{"compound": "AgZnVO4 (silver zinc vanadium oxide)", "space_group": "I-4", "system": "(100) face, 5.1 Å film", "method": "HISS", "ionization potential [eV]": 8.45}
{"compound": "perovskite NiLaO3", "space_group": "R-3c", "system": "Pd_Ni center, 1 in 8", "method": "PBEsol+DMFT", "largest screened d-shell local moment in the paramagnetic phase [μB]": 1.109, "maximum instantaneous local moment of a d shell [μB]": 1.516}
{"compound": "Mg5NiZn4", "space_group": "P4/mmm", "system": "(110) surface, 6.7 Å film", "method": "WC", "remark": "doubtful: the cells may differ in a second way, such as a distortion that only some of them made, so their differences needn't come from the stated change", "work function φ [eV]": 3.64}
{"compound": "Ti5ReMo2", "space_group": "Pmm2", "method": "r2SCAN+SOC", "mean density of states in a window of roughly ±0.4 eV centred on EF [states/eV per atom]": 1.287, "Ti5Mo3–Ti5Re3 mixing energy (Pmm2 endmembers as reference) [meV atom⁻¹]": 1.390}
{"compound": "La5GaTe8 (lanthanum gallium telluride)", "space_group": "I-4", "system": "neutral V_La center (site 2 of 2), 28-atom cell, from the pure elements", "method": "PBEsol", "formation energy [eV]": 5.36}
{"compound": "In3Ga2AlN6", "space_group": "P2", "system": "C substituting for N (next to 2 Ga and 2 In), 1 in 12", "method": "PBEsol", "remark": "doubtful: it relaxed to a cell whose proportions differ from the given one's by over 8%", "substitutional energy [eV]": 3.39}
{"compound": "Ca2BiSb", "space_group": "R3m", "system": "neutral Ca vacancy (site 2 of 2), 32-atom cell", "method": "PBEsol", "mean density of states in a window of roughly ±0.4 eV centred on EF [states/eV per atom]": 0.279}
{"compound": "SnPtO4", "space_group": "Cmmm", "system": "(100) surface, 6.5 Å film", "method": "LDA", "electron affinity (EA) [eV]": 6.56}
{"compound": "NbPdSi (niobium palladium silicide)", "space_group": "P-62m", "system": "(10-10) face, 14.8 Å film", "method": "LDA", "work function φ [eV]": 4.75}
{"compound": "Ba3OS2", "space_group": "P-3m1", "system": "neutral S_i center, 24-atom cell, from the pure elements", "method": "AM05", "formation energy [eV]": 0.22}
{"compound": "Ba8AuN2 (barium gold nitride)", "space_group": "C2/m", "system": "Sr_Ba center (6-fold site), 4.17% Sr", "method": "r2SCAN", "mean density of states in a window of roughly ±0.4 eV centred on EF [states/eV per atom]": 0.828}
{"compound": "BaVSn2F8", "space_group": "P-1", "method": "HISS", "maximum spin magnetic moment on a single atom [μB]": 2.451}
{"compound": "CrRu2", "space_group": "C2/m", "system": "(001) surface, 18.1 Å film", "method": "PBEsol", "mean density of states in a window of roughly ±0.2 eV centred on EF [states/eV per atom]": 1.090, "spin polarisation in the vicinity of the Fermi level [%]": 5.09, "maximum spin magnetic moment on a single atom [μB]": 1.669}
{"compound": "La-Zn-Al compound La3Zn2Al", "space_group": "P4/mmm", "system": "(110) face, 5.2 Å film", "method": "r2SCAN+SOC", "work function φ [eV]": 2.77}
{"compound": "Ga3InBP5", "space_group": "R3m", "system": "(11-20) face, 5.7 Å film", "method": "HISS", "remark": "doubtful: the cells may differ in a second way, such as a distortion that only some of them made, so their differences needn't come from the stated change", "calculated direct gap Eg,dir [eV]": 0.974}
{"compound": "Ba2S", "space_group": "P4/nmm", "system": "neutral S interstitial, 24-atom cell", "method": "HSE06", "mean density of states in a window of roughly ±0.4 eV centred on EF [states/eV per atom]": 0.601}
{"compound": "CdAl2Te4 (cadmium aluminum telluride)", "space_group": "P-42m", "system": "neutral He_i center, 28-atom cell, from the pure elements", "method": "HSE06", "remark": "doubtful: it includes the strain energy of another functional's geometry", "formation energy [eV]": 0.50}
{"compound": "HfSnS4 (hafnium tin sulfide)", "space_group": "Pmc21", "method": "rVV10", "mean atomic volume [Å3/atom]": 23.5}
{"compound": "Zr2C", "system": "(001) film, about 9 Å thick, with Hf for the outermost Zr", "method": "r2SCAN", "work function φ [eV]": 3.65}
{"compound": "Nb-V-Ru compound Nb3VRu4", "space_group": "P4/mmm", "system": "neutral v_Nb center (14-fold site), 32-atom cell, from the pure elements", "method": "TM", "remark": "doubtful: it includes the strain energy of another functional's geometry", "formation energy [eV]": 2.42}
{"compound": "AgCu8In3", "space_group": "Cm", "system": "neutral In vacancy (next to 3 Ag, 12 Cu and 1 In), 36-atom cell, from the pure elements", "method": "PET-OMat-S (machine-learned potential)", "formation energy [eV]": 1.61}
{"compound": "TiBaP2O8", "space_group": "P-3", "method": "HSE12s", "median optical transition energy [eV]": 12.34}
{"compound": "Sr2Cu", "space_group": "I4/mmm", "system": "(101) surface, 11.0 Å film", "method": "rev-vdW-DF2", "work function φ [eV]": 2.59}
{"compound": "PbGaIO6", "space_group": "P312", "system": "(11-20) face, 10.3 Å film", "method": "optPBE-vdW", "calculated direct gap Eg,dir [eV]": 2.215}
{"compound": "Ca2Pt7CuP3 (calcium platinum copper phosphide)", "space_group": "I-4m2", "system": "neutral V_P center (5-fold site), 26-atom cell, from the pure elements", "method": "r2SCAN", "remark": "doubtful: the cell's symmetry or starting geometry may have kept it from a lower structure", "formation energy [eV]": 3.33}
{"compound": "Ag-Sn compound Ag3Sn", "space_group": "I4/mmm", "system": "neutral V_Sn center, 32-atom cell, Ag-rich", "method": "HSE06", "remark": "doubtful: it includes the strain energy of another functional's geometry", "formation energy [eV]": 0.67}
{"compound": "Fe-Pt-Ni compound Fe3Pt2Ni7", "space_group": "P4/mmm", "system": "neutral Pt_Ni center (next to 4 Fe, 4 Ni and 4 Pt), 48-atom cell, from the pure elements", "method": "PET-OMat-S (machine-learned potential)", "formation energy [eV]": 0.01}
{"compound": "Ru-Pt compound RuPt", "space_group": "C2/m", "system": "Zn_Pt center, 1 in 18", "method": "r2SCAN", "mean density of states in a window of roughly ±0.4 eV centred on EF [states/eV per atom]": 0.935}
{"compound": "CdMn2Br6 (cadmium manganese bromide)", "system": "S_Br center in a sheet, 1 in 24", "method": "LDA", "ionization potential [eV]": 6.14}
{"compound": "ZrHfS2Se2", "space_group": "Pm", "method": "r2SCAN+D3(BJ)", "mh* (harmonic average over directions) [m_e]": 0.334}
{"compound": "VSe2 (vanadium selenide)", "space_group": "P63/mmc", "system": "nanosheet, 2 layers", "method": "r2SCAN", "remark": "doubtful", "work function φ [eV]": 5.35, "experiment": "VSe2 (P-3m1): work function = 5 eV (film, 1 layer, 300 K, synchrotron photoemission)"}
{"compound": "Ca-Sn compound Ca3Sn", "space_group": "P63/m", "system": "(10-10) face, 12.4 Å film", "method": "HSEsol", "mean density of states in a window of roughly ±0.2 eV centred on EF [states/eV per atom]": 0.322}